First-principles data

orthorhombic NbTa$_{2}$Si$_{6}$ in C222, (001)-oriented surface, d$_{slab}$ = 6.6 Å; PBEsol; work function 4.27 eV
B2 NiAl in Pm-3m, (110) surface, 8.2 Å film; revPBE; work function 4.66 eV [observed: work function 4.81 eV (CsCl structure (B2), (110) face, photoemission low-energy cutoff)]
orthorhombic ZrHfCN in Pmn2$_{1}$, (100)-oriented surface, d$_{slab}$ = 9.7 Å; PBEsol; work function 3.59 eV
Na3Bi in Fm-3m, (110) surface, 8.1 Å film; PBEsol; work function 3.58 eV